Calculated properties

With GGA-PBEsol, we obtain for ordered ZnSe0.5Te0.5 [#115] (-1.2% biaxial strain in the (001) plane) a volume of 25 Å³ per atom.
With r²SCAN, we obtain for Ge3Si [P-4m2] a volume of 22 Å³ per atom.
With PET-OMAD-S (machine-learned potential), we obtain for fluorite-type PtGa2 [#225] (-2% biaxial strain in the (110) plane) a volume of 17 Å³ per atom. As measured, unstrained PtGa2 (Fm-3m) has a volume of 17.21 Å³/atom (diffraction).
With GGA-PBEsol, we obtain for hexagonal CdS (at 4 GPa) a volume of 23 Å³ per atom. Measurements on CdS (P63mc) at ambient pressure find a volume of 25.12 Å³/atom (diffraction).
Calculations on C3Si5 [#115] with GGA-PBEsol yield a volume of 12 Å³ per atom.
Calculations on hcp Zn [#194] (-2.4% biaxial strain in the (0001) plane) with GGA-PBEsol yield a volume of 14 Å³ per atom. Experimentally, unstrained Zn (P63/mmc) has a volume of 15.21 Å³/atom (diffraction).
With PET-OMat-S (machine-learned potential), we obtain for LiZnP [#216] (at 12 GPa) a volume of 14 Å³ per atom. In experiments on LiZnP (F-43m) at ambient pressure, the volume is 16.08 Å³/atom (diffraction).
With GGA-PBE, we obtain for L11 PtCu [#166] a volume of 14 Å³ per atom.